## CuAu-ordered Ga0.5In0.5P in P-4m2, tetragonal, P = 1.5 GPa
GW (G0W0@LDA) results
theoretical smallest direct gap: 1.644 eV
experiment: Ga0.5In0.5P (alloy, F-43m) at ambient pressure: band gap = 1.9 eV (298 K, direct, disordered, lattice-matched to GaAs, spectroscopic ellipsometry)

## Cu2O in Pn-3m, +3% uniaxial strain along [111], other dimensions held
GW (G0W0@PBE) results
remark: doubtful: the result may have an error that comes from the set-up or the analysis
theoretical smallest direct gap: 1.205 eV
experiment: unstrained Cu2O (Pn-3m): band gap = 2.17 eV (0 K)

## PbPS3 in P21/c, monoclinic, constrained to the PbPSe3 lattice
LDA results
theoretical smallest direct gap: 2.416 eV
experiment: unstrained PbPS3 (monoclinic, P21/c): band gap = 2.46 eV

## B1 AlN, (111)-plane biaxial strain: -0.8%
GW (G0W0@PBE) results
theoretical smallest direct gap: 7.494 eV
experiment: AlN (F-43m): smallest direct gap = 5.93 eV (film, spectroscopic ellipsometry)

## Pb2SnTiO6 in P4mm, -2% biaxial strain in the (001) plane
HSEsol results
theoretical smallest direct gap: 3.289 eV

## ordered Zn2Ge0.5Si0.5O4 in I-4, tetragonal
GGA-PBE results
theoretical smallest direct gap: 2.503 eV

## β-Si3N4 in P63/m, +2% uniaxial strain along [11-20]
GGA-PBE results
theoretical smallest direct gap: 4.486 eV
experiment: unstrained Si3N4 (cubic spinel, Fd-3m): band gap = 4.8 eV (powder, soft X-ray absorption and emission spectroscopy)

## Na2O in Pnma, orthorhombic
r²SCAN results
theoretical smallest direct gap: 2.680 eV

## Zn3InAlO6 in R3m, rhombohedral, +1.5% [11-20] uniaxial strain, lateral dimensions fixed
GGA-PBE results
theoretical smallest direct gap: 1.231 eV

## GeSiN2O in Cm, monoclinic, under biaxial strain of +3% in the (001) plane, other dimensions fixed
HSE06@PBE results
theoretical smallest direct gap: 4.923 eV

## ordered Ga0.5Al0.5As0.5Sb0.5 in Pmm2, orthorhombic
HSE results
theoretical smallest direct gap: 0.913 eV

## ordered Mg0.5Zn0.5O in Cm, monoclinic, P = 6 GPa
r²SCAN results
theoretical smallest direct gap: 2.613 eV
experiment: Mg0.5Zn0.5O (alloy, P63mc): band gap = 4.5 eV (film)